Q: What does r²SCAN+U+rVV10 give for tetragonal rubidium manganese palladium chloride (Rb2MnPdCl6) (P4/mmm)?
A: The formation enthalpy is -1.6 eV atom⁻¹.

Task: estimate the r²SCAN+D4 result for trigonal lithium niobium telluride (LiNb2Te4) (P-3m1).
Answer: formation enthalpy -0.7 eV atom⁻¹

Task: estimate the HSEsol result for příbramite (CuSbSe2) (Pnma).
Answer: mean atomic volume 23 Å^3/atom

Task: estimate the r²SCAN result for rhombohedral Cs-Hg-In compound Cs2Hg3In (R-3m).
Answer: mean atomic volume 36 Å^3/atom

Q: What does r²SCAN+U give for monoclinic lanthanum copper titanium oxide (La2CuTiO6) (P21/c)?
A: The magnetic moment per atom is 0.0 Bohr magnetons per atom.

Q: What does r²SCAN give for MgIr3Pt2Zn4 (P4/mmm)?
A: The formation enthalpy is -0.4 eV atom⁻¹.

Q: What does r²SCAN+rVV10 give for triclinic TaO2Cl2 (P-1)?
A: The mean atomic volume is 20 Å^3/atom.

Q: What does r²SCAN give for tetragonal sodium manganese thallium arsenide (NaMn2TlAs2) (P4/nmm)?
A: The formation enthalpy is -0.5 eV atom⁻¹.

Q: What does r²SCAN give for orthorhombic vanadium manganese boride (V3MnB2) (Amm2) (no spin)?
A: The formation enthalpy is -0.6 eV atom⁻¹.

Task: estimate the r²SCAN+U result for rhombohedral manganese palladium chloride (MnPdCl6) (R-3).
Answer: mean atomic volume 22 Å^3/atom

Task: estimate the r²SCAN result for cubic Sc-Ti-Rh compound ScTiRh2 (Fm-3m).
Answer: mean atomic volume 16 Å^3/atom

Q: What does r²SCAN give for tetragonal MgCs2I2Br2 (I4/mmm)?
A: The magnetic moment per atom is 0.0 Bohr magnetons per atom.

Task: estimate the r²SCAN result for NiIr4 (I4/m).
Answer: shear modulus G 186 GPa and Young's modulus 472 GPa

Task: estimate the r²SCAN result for hexagonal uranium cobalt boride (U5Co6B2) (P6/mmm).
Answer: maximum local moment m_max 1.53 μB, saturation magnetization 0.13 T, absolute spin polarisation at the Fermi level 46 % and min(E_non-FM) − E_FM -48 meV per magnetic atom

Task: estimate the HSE result for BiCu2I5 (Cm).
Answer: calculated E_g^dir 1.70 eV

Task: estimate the r²SCAN result for YCuSn (P63mc).
Answer: shear modulus G 58 GPa and Young's modulus 141 GPa

Task: estimate the r²SCAN+U result for orthorhombic strontium iron ruthenium oxide (Sr4FeRuO8) (Cmmm).
Answer: maximum local moment m_max 3.94 μB, saturation magnetization 0.00 T and min(E_non-FM) − E_FM -11 meV per magnetic atom

Experimentally, VP2O7 (P21) has a volume of 12.38 Å³/atom (diffraction).
Task: estimate the r²SCAN+U result for monoclinic VP2O7 (Cc).
Answer: mean atomic volume 12 Å^3/atom

Task: estimate the r²SCANh result for tetragonal rubidium lanthanum fluoride (RbLaF4) (P4/mmm).
Answer: calculated E_g^dir 8.58 eV, calculated density 4.56 g/cm3 and E_hull (compound itself excluded from the hull) 24 meV per atom

Task: estimate the r²SCAN result for rhombohedral Ca-Ir-Al compound Ca2Ir3Al (R-3m).
Answer: mean atomic volume 18 Å^3/atom

Q: What does r²SCAN give for orthorhombic titanium vanadium boride (TiVB4) (Pmmm) (no spin)?
A: The shear modulus G is 260 GPa and the Young's modulus is 595 GPa.

Task: estimate the HSE result for rhombohedral CaCdC2O6 (R32).
Answer: calculated electronic band gap 5.4 eV

Q: What does r²SCAN give for AgAl3Te5 (C2)?
A: The formation enthalpy is -0.5 eV atom⁻¹.

Q: What does r²SCAN give for CaRh2Ge2 (I4/mmm)?
A: The magnetic moment per atom is 0.0 Bohr magnetons per atom.